First-principles data

tetragonal ZnGa₂SiP₄ in I4̄2m by HSE06 -> calculated electronic band gap 2.17 eV
Y2Ir2Ga in Immm by HISS -> calculated electronic band gap 0.00 eV
Al3PAs2 in I-4m2, +1.6% biaxial strain in the (110) plane, other dimensions held by PBEsol0 -> calculated electronic band gap 2.72 eV
tetragonal Ti₆Al₂C in P4/mmm, using the Ti₆Ga₂C cell parameters by HISS -> calculated electronic band gap 0.00 eV
trigonal SrV₂PdO₈ in P3̄ by AM05 -> calculated electronic band gap 1.82 eV
monoclinic Mg₂ZnC₃N₆ in C2/m, under an applied pressure of 8 GPa by HSEsol -> calculated electronic band gap 4.36 eV
triclinic PtTe₅ in P1̄ by HSE06 -> calculated electronic band gap 0.00 eV
cubic CaAl₃ in Fm3̄m, using the CaMg₃ cell parameters by HSE06 -> calculated electronic band gap 0.00 eV
monoclinic Ag₂PtCuAl₂ in C2 by HSE06 -> calculated electronic band gap 0.00 eV
monoclinic MgZn₃Se₄ in Pm, using the MgZn₃S₄ cell parameters by HSE06 -> calculated electronic band gap 3.25 eV
orthorhombic lanthanum triiodide (LaI₃) in Cmcm by DD-RSH-CAM -> calculated electronic band gap 3.20 eV; vs experiment: band gap = 3.3 eV
rhombohedral Mg₂CdZnS₄ in R3m by sX-LDA -> calculated electronic band gap 1.75 eV
monoclinic PNO in Cc, (001) plane strained biaxially by +3% by DSH -> calculated electronic band gap 8.49 eV
magnesite (MgCO3) in R-3c by r2SCAN -> calculated electronic band gap 5.73 eV
tetragonal TlAgSe in P4/nmm, using the KAgSe cell parameters by SG4 -> calculated electronic band gap 0.22 eV
cubic RhSn₂ in Fm3̄m, (001) plane strained biaxially by -2% by HSE06 -> calculated electronic band gap 0.00 eV; vs experiment: unstrained RhSn2 (C16, I4/mcm): band gap = 0 eV (a metal, no gap)
monoclinic Ga2S3 in Cc, at 2 GPa by HSE06 -> calculated electronic band gap 3.05 eV; vs experiment: Ga2S3 (monoclinic, Cc) at ambient pressure: band gap = 3.05 eV (single crystal, 300 K, thermoreflectance)
TaCuAl2 in P4/mmm by HSE06 -> calculated electronic band gap 0.00 eV
rhombohedral AlBP₂ in R3m, uniaxial strain ε = +1% along [0001] by r²SCANh -> calculated electronic band gap 1.25 eV
brookite titania, uniaxial strain ε = +1.6% along [001] by M05-2X -> calculated electronic band gap 7.37 eV; vs experiment: unstrained TiO2 (brookite, Pbca): band gap = 3.2 eV
orthorhombic Si₂CSn in Fmm2 by SCAN -> calculated electronic band gap 0.00 eV
trigonal HgZn₅S₅Se in P3m1 by PBEsol+D3(BJ) -> calculated electronic band gap 0.75 eV
epsilon-titanium monoxide, (101̄0) plane strained biaxially by -2.4% by AM05+U -> calculated electronic band gap 0.00 eV
Sr2AlBiO6 in I4/m by AK13 -> calculated electronic band gap 1.53 eV